Simulation summary

Calculations on NbV₇S₁₄ (P3̄, trigonal) with r²SCAN (remark: the magnetic order is undecided) yield a largest atomic moment of 1.38 μB, a magnetisation of 0.32 T, a size of the spin polarisation at Fermi level of 78 % and a lead of parallel spins over the best other order of 0.0 meV per magnetic atom.
With r²SCAN, we obtain for Ho₅Th₃Os₂Al₂ (F4̄3m, cubic) (remark: 4f moments left out; the magnetic order is undecided) a largest atomic moment of 0.11 μB, a magnetisation of 0.03 T, a size of the spin polarisation at Fermi level of 11 % and a lead of parallel spins over the best other order of 1.4 meV per magnetic atom.
Calculations on Cr8PaTiSn7As7O48 (P1) with r²SCAN+U (remark: the magnetic order is undecided) yield a largest atomic moment of 2.43 μB, a magnetisation of 0.00 T and a lead of parallel spins over the best other order of -1 meV per magnetic atom.
Calculations on Nb₅Se₈ (C2/m, monoclinic) with r²SCAN+rVV10 yield a largest atomic moment of 0.88 μB, a magnetisation of 0.00 T, a size of the spin polarisation at Fermi level of 0.00 % and a lead of parallel spins over the best other order of -74 meV per magnetic atom.
With r²SCAN, we obtain for AgZnF4 (P42/m) (remark: the magnetic order is undecided) a largest atomic moment of 0.58 μB, a magnetisation of 0.14 T and a lead of parallel spins over the best other order of 0.0 meV per magnetic atom.
Calculations on La₃GaN (Cmcm, orthorhombic) with r²SCAN (remark: the magnetic order is undecided) yield a largest atomic moment of 0.10 μB, a magnetisation of 0.08 T and a size of the spin polarisation at Fermi level of 28 %.
With r²SCAN, we obtain for Y₆Ni₂₃ (R3m, rhombohedral) (remark: the magnetic order is undecided) a largest atomic moment of 0.49 μB, a magnetisation of 0.19 T, a size of the spin polarisation at Fermi level of 40 % and a lead of parallel spins over the best other order of 0.0 meV per magnetic atom.
Experiment gives Mn5O8 (C2/m) an ordered moment of 2.4 μB (for Mn, 9 K, neutron powder diffraction). Calculations on Mn₅O₈ (Pmn2₁, orthorhombic) with r²SCAN+U yield a largest atomic moment of 4.06 μB, a magnetisation of 0.76 T and a lead of parallel spins over the best other order of -7 meV per magnetic atom.
With r²SCAN, we obtain for MnScN (P4/nmm, tetragonal) a largest atomic moment of 3.51 μB, a magnetisation of 0.01 T, a size of the spin polarisation at Fermi level of 25 % and a lead of parallel spins over the best other order of -227 meV per magnetic atom.
With HSE06, we obtain for Ag₃SiO₄ (R3c, rhombohedral) a largest atomic moment of 0.16 μB and a magnetisation of 0.11 T.
Calculations on Sc₂₄GeTe₁₂S₂₃ (Pmm2, orthorhombic) with HSEsol (remark: the magnetic order is undecided) yield a largest atomic moment of 0.44 μB and a magnetisation of 0.02 T.
Calculations on Sr2NiRuO6 (I4/m) with r²SCAN (remark: the magnetic order is undecided) yield a largest atomic moment of 1.55 μB, a magnetisation of 0.39 T, a size of the spin polarisation at Fermi level of 100 % and a lead of parallel spins over the best other order of 8 meV per magnetic atom.